DFT results

DFT-PBE predicts that GeSi3O8 (space group P3) (+1% biaxial strain in the (10-10) plane) has an energy relative to the unstrained structure of 1.468 meV atom⁻¹ and an average in-plane normal stress (+ tensile, − compressive) of 1.610 GPa.
vdW-DF-C09 gives A15 AuTi3 ((001) in-plane biaxial strain of +1.6%) a near-Fermi-level density of states (DOS, window half-width ≈ 0.2 eV) of 1.002 states/eV per atom, an energy relative to the unstrained structure of 7.458 meV atom⁻¹ and an average in-plane normal stress (+ tensile, − compressive) of 4.569 GPa.
DFT-PBE gives a sheet of HgZnBr4 (on the lattice of HgZnCl4) an ionization energy of 6.58 eV.
HSE06@PBE predicts that Ba2CaMoO6 (space group Fm-3m) (+3% biaxial strain in the (001) plane, other dimensions held) has a theoretical Eg (direct) of 3.844 eV.
DFT-PBE predicts that MgPb (space group Pmma) (+3% biaxial strain in the (001) plane) has a cell volume per atom of 27.7 Å^3/atom.
DFT (LDA) predicts that trigonal TiSiC2 (space group #156) has a hole conductivity effective mass (directional harmonic mean) of 0.304 mₑ, a Hill shear modulus of 79.17 GPa, an E_VRH of 207.9 GPa, a C11 of 359.9 GPa and a C12 of 139.1 GPa.
DFT-PBEsol predicts that trigonal Ga2AlIn3P6 (space group #157) ((0001) in-plane biaxial strain of +2%, no out-of-plane cell relaxation) has a ⟨dNN⟩ of 2.434 Å, a shortest Ga nearest-neighbour distance of 2.377 Å and a maximum distance from Ga to its first-shell neighbors of 2.457 Å.
DFT-r2SCAN gives trigonal NiPtCoFe3 (space group #156) ((0001) in-plane biaxial strain of -2.25%, no out-of-plane cell relaxation) a theoretical VBM–CBM gap of 0.00 eV.
DFT-PBE predicts that orthorhombic Ge3Si11 (space group #44) (uniaxial [100] strain of -1.5%) has a hole conductivity effective mass (directional harmonic mean) of 0.196 mₑ.
DFT-r2SCAN gives hexagonal FeBr3 (space group #193) (at the lattice parameters of FeCl3) a magnetic moment per atom of 1.09 μB/atom.
In experiments on unstrained AuSn4 (Aea2), the volume is 24.84 Å³/atom (diffraction). DFT-PBEsol gives eta-AuSn4 (space group Ccce) (+1.6% biaxial strain in the (010) plane) a cell volume per atom of 25.1 Å^3/atom.
DFT-PBE predicts that RhCo4Ni (space group Cm) has a ΔHf of 0.02 eV atom⁻¹.